Calculated properties

| Crystal | Symmetry | lab value | Method | Result |
|---|---|---|---|---|
| Sr3Nb2O8 | R-3m | - | HSE06 | calculated direct gap E_g^dir 5.89 eV; calculated band gap including spin-orbit coupling 5.84 eV; density ρ 4.67 g/cm3; ΔE vs. competing phases 50 meV/atom |
| PbCl2-type CaF₂ | - | CaF2 (Fm-3m): smallest direct gap 12.1 eV (far-UV reflectance) | HSE06 | calculated direct gap E_g^dir 10.02 eV |
| monoclinic Fe(SCN)₂ | #12 | - | HSE06 | calculated direct gap E_g^dir 2.97 eV |
| triclinic PbNi₇C₃₂O₃₂ | #1 | - | HSE06 | calculated direct gap E_g^dir 1.37 eV |
| triclinic Hg₂NpO₄ | #2 | - | HSE06 | calculated direct gap E_g^dir 2.08 eV |
| monoclinic Li₂TeS₃ | #14 | band gap 1.95 eV (powder, diffuse reflectance), optical gap 1.95 eV (at an unstated temperature, from the optical absorption spectrum) | HSE06 | calculated direct gap E_g^dir 1.65 eV; calculated band gap including spin-orbit coupling 1.59 eV |
| Sb3AsTe6 | P21/m | - | r2SCANh | calculated direct gap E_g^dir 0.57 eV; calculated band gap including spin-orbit coupling 0.38 eV; density ρ 5.69 g/cm3; ΔE vs. competing phases 33 meV/atom |
| monoclinic U₂V₂O₁₁ | #14 | U2V2O11 (monoclinic): density 5.54 g/cm³ (X-ray density) | HSE06 | calculated direct gap E_g^dir 4.39 eV; density ρ 4.93 g/cm3; ΔE vs. competing phases -10 meV/atom |